DFT results

tetragonal Hf2IrPtCu2Al2 (P4mm) was studied in PBEsol, where its mean density of states in a window of roughly ±0.4 eV centred on E_F equals 0.408 states/eV per atom and its relative energy vs. P-4m2 ordering equals 89.10 meV/atom.
Within r2SCAN-L, cubic Mg2NiCd intermetallic (Fm-3m) is found to have a mean density of states in a window of roughly ±0.2 eV centred on E_F of 0.400 states/eV per atom and a Fermi velocity averaged over the Fermi surface of 8.389 10⁵ m/s.
Within r2SCAN, VCo2Ga (Fm-3m) is found to have an atomic volume of 11.7 Å³ per atom. As measured, VCo2Ga (Fm-3m) has a volume of 12.08 Å³/atom (diffraction).
Within GAM, AuBe5-type UNi5 (+2% biaxial strain in the (001) plane) is found to have a lowest zone-center optical phonon frequency (negative if imaginary) of 102.1 cm⁻¹.
Within PBEsol, cubic Hf4BC3 (Pm-3m) (+0.8% uniaxial strain along [111]) is found to have an atomic volume of 12.6 Å³ per atom.
Within r2SCAN, tetragonal CoAu2Pd intermetallic (P4/mmm) (remark: doubtful: it includes the strain energy of another functional's geometry) is found to have a heat of formation of 0.05 eV per atom.
La8W2Te4SeS (C2/m) was studied in BEEF-vdW, where its mean density of states in a window of roughly ±0.4 eV centred on E_F equals 0.814 states/eV per atom.
Within LDA (VWN), cubic FeMn intermetallic (Pm-3m) (remark: doubtful: it includes the strain energy of another functional's geometry) is found to have a structural energy difference relative to the Pmma form of 379.2 meV/atom.
orthorhombic NiPt intermetallic (Pmma) (at 6 GPa) was studied in PBEsol, where its atomic volume equals 12.6 Å³ per atom.
trigonal ordered Hf0.25Zr0.75Sb0.5P0.5 (P3m1) (-0.5% biaxial strain in the (10-10) plane) was studied in r2SCAN, where its unit cell dimension c equals 13.19 Å, its calculated density equals 7.489 g/cm3, its average nearest-neighbor distance ⟨d_NN⟩ equals 2.678 Å, its min. P–1NN distance equals 2.574 Å, its maximum first-shell P–neighbour separation r_max equals 2.614 Å and its perpendicular strain ε_⊥ along the (10-10) normal equals 0.452 %.
Within r2SCAN, Zn8SSe2Te5 (Pmm2) is found to have a heat of formation of -0.66 eV per atom.
Within PBEsol, orthorhombic zirconium nickel germanide Zr3Ni4Ge4 (Immm) (+1.2% biaxial strain in the (001) plane) is found to have an atomic volume of 15.0 Å³ per atom.
Within PET-OMAD-S (machine-learned potential), RhPdAs (P-62m) (+1% uniaxial strain along [0001]) is found to have an atomic volume of 14.7 Å³ per atom.
Within r2SCAN, rhombohedral Sr3Rh7Cu2 intermetallic (R-3m) (at 5 GPa) is found to have a volume change of -3.506 %.
Fe2Al2Si (P-3m1) was studied in mBEEF, where its atomic volume equals 12.7 Å³ per atom.
alpha-ThSi2-type LaSi2 (I41/amd) was studied in r2SCAN, where its atomic volume equals 21.9 Å³ per atom.
Within PBEsol, orthorhombic Be3ZnTe3S (Imm2) (Cm order with 42% unlike pairs) is found to have a directional harmonic mean hole mass ⟨1/m_h*⟩⁻¹ of 0.298 mₑ and a relative energy vs. R3m ordering of 5.546 meV/atom.
Within PBEsol, Ti3Nb3Pt2 (Pmm2) is found to have a heat of formation of -0.59 eV per atom.
Within r2SCAN, Zr5Tl (Cmmm) (+1.6% biaxial strain in the (010) plane) is found to have a lattice parameter along the a axis of 4.533 Å, a unit-cell parameter b of 13.62 Å, a unit cell dimension c of 4.487 Å, a calculated density of 7.918 g/cm3, an average nearest-neighbor distance ⟨d_NN⟩ of 3.187 Å and a min. Zr–1NN distance of 3.187 Å.
hexagonal rhodium gallium germanide Rh3GaGe2 (P6/mmm) was studied in PBEsol, where its heat of formation equals -0.48 eV per atom.
Within LDA, orthorhombic magnesium carbide Mg2C3 (Pnnm) is found to have a computed bandgap of 1.57 eV.
hexagonal NaInAsH (P63mc) was studied in EV93, where its computed bandgap equals 1.45 eV.
Within SCAN, Rb2K2CdBi2 (R-3m) (remark: doubtful: it includes the strain energy of another functional's geometry) is found to have a heat of formation of -0.44 eV per atom.
C5H13Cl3N2Zn (P21) (at 4 GPa) was studied in PET-MAD-S 1.6+D3(BJ) (machine-learned potential), where its atomic volume equals 9.0 Å³ per atom. As measured, C5H13Cl3N2Zn (P21) at ambient pressure has a volume of 11.21 Å³/atom (293 K, diffraction).
tetragonal Ti2Co intermetallic (I4/mmm) was studied in HSE06, where its atomic volume equals 14.8 Å³ per atom. In experiments on Ti2Co (Fd-3m), the volume is 12.70 Å³/atom (diffraction).
Cd3ZnTe4 (R3m) was studied in HSE06, where its computed bandgap equals 1.54 eV.
Zr6GaN (R-3) was studied in HSE06, where its computed bandgap equals 0.00 eV.
trigonal tungsten molybdenum chromium nitride W2Mo2CrN5 (P3m1) (-1.5% uniaxial strain along [0001]) was studied in r2SCAN, where its average strain perpendicular to the loading direction equals 0.440 %.
tetragonal barium vanadium cobalt phosphide BaVCoP2 (I-4m2) was studied in PBEsol, where its calculated density equals 5.611 g/cm3, its average nearest-neighbor distance ⟨d_NN⟩ equals 2.484 Å, its lattice parameter along the a axis equals 3.812 Å, its unit cell dimension c equals 12.59 Å and its mean distance d_avg of the 20 nearest atoms from the Ba site equals 3.552 Å.
Within HSE06, orthorhombic ordered CsZn1.5Cd2.5PAs2 (Fmm2) is found to have a computed lowest direct bandgap of 0.877 eV.
Within HSE06, AlB4N5 (I-4m2) (-1.5% biaxial strain in the (100) plane, other dimensions held) is found to have an average nearest-neighbor distance ⟨d_NN⟩ of 1.587 Å, a min. N–1NN distance of 1.560 Å and a maximum first-shell N–neighbour separation r_max of 1.583 Å.
trigonal BaFeSbO6 (P312) was studied in PBEsol, where its photon energy at which the absorption coefficient reaches 10 μm⁻¹ equals 1.506 eV, its reflectance R at λ = 589 nm equals 25.73 %, its 589 nm refractive index equals 2.568, its k at 589 nm equals 1.049, its 193 nm refractive index equals 1.222 and its k at 193 nm equals 0.727.